{"compound": "B2ClBr5", "space_group": "Pm", "method": "HSE06+D3", "calculated band-gap energy [eV]": 5.07}
{"compound": "fluorite-type CoSi2", "space_group": "Fm-3m", "system": "[110], [001] shear strain component = +2.25%", "method": "PBEsol+DMFT", "calculated band-gap energy [eV]": 0.00}
{"compound": "Br3CdI3Sn2", "space_group": "Cm", "method": "DSH", "calculated band-gap energy [eV]": 3.12}
{"compound": "Pd2PtTl", "space_group": "C2/m", "method": "SOGGA", "calculated band-gap energy [eV]": 0.00}
{"compound": "β-O7Si2Y2", "method": "optB88-vdW", "calculated band-gap energy [eV]": 4.85}
{"compound": "Y2ZrInO", "space_group": "P4/mmm", "method": "HSEsol+SOC", "calculated band-gap energy [eV]": 0.00}
{"compound": "BaCa2S3", "space_group": "Immm", "method": "GW (G0W0@r2SCAN)", "calculated band-gap energy [eV]": 4.03}
{"compound": "BaZnO2", "space_group": "P3121", "method": "r2SCAN+rVV10", "calculated band-gap energy [eV]": 2.81}
{"compound": "NbPt4", "space_group": "I4/m", "method": "HISS", "calculated band-gap energy [eV]": 0.00}
{"compound": "Ag5Ba2LaSSe5", "space_group": "Cm", "system": "-1% (010) biaxial strain", "method": "r2SCAN50", "calculated band-gap energy [eV]": 4.44}
{"compound": "Ag2PtZn", "space_group": "P4mm", "system": "with the lattice vectors of PtAuAg2", "method": "PBEsol+SOC", "calculated band-gap energy [eV]": 0.00}
{"compound": "Zn2GaAl2", "space_group": "P-3m1", "method": "HSE06 hybrid DFT", "calculated band-gap energy [eV]": 0.00}
{"compound": "GaKTe2", "space_group": "I-42d", "method": "r2SCAN0", "calculated band-gap energy [eV]": 3.12}
{"compound": "CoFe2Pt3", "space_group": "C2/m", "method": "DFT-LDA", "calculated band-gap energy [eV]": 0.00}
{"compound": "CdIn2S4", "space_group": "P-42m", "method": "HSE03", "calculated band-gap energy [eV]": 2.24, "lab value": "CdIn2S4 (Fd-3m): band gap 2.35 eV (single crystal, room-temperature optical absorption)"}
{"compound": "B2NP", "space_group": "R3m", "method": "GW (G0W0@HSE06)", "calculated band-gap energy [eV]": 1.52}